Computed values

1. A-type Y2O3 (space group P-3m1), +1% biaxial strain in the (11-20) plane: PBEsol softest optical mode frequency at q = 0 (negative if unstable) 137.0 cm^-1, relative permittivity ε_r (electronic contribution, averaged over directions) 4.493; vs experimental value: unstrained Y2O3 (Ia-3): electronic permittivity 3.64
2. macedonite (lead titanate), (001)-plane biaxial strain: -3.6%: PBEsol softest optical mode frequency at q = 0 (negative if unstable) 102.2 cm^-1, relative permittivity ε_r (electronic contribution, averaged over directions) 6.539, static refractive index n(0) averaged over directions 2.557, optical birefringence (extraordinary minus ordinary) -0.067; vs experimental value: unstrained PbTiO3 (P4mm): electronic permittivity 7 (300 K), refractive index 2.668 (ceramic, at 633 nm, 300 K, ellipsometry)
3. ordered AlP0.2As0.8 (space group I-4), -4.5% equibiaxial strain in (001), other strain components zero: PET-OMat-S+D3(BJ) (machine-learned potential) softest optical mode frequency at q = 0 (negative if unstable) 98.63 cm^-1
4. Cu2GaAlO4 (space group P-3m1): LDA softest optical mode frequency at q = 0 (negative if unstable) 67.18 cm^-1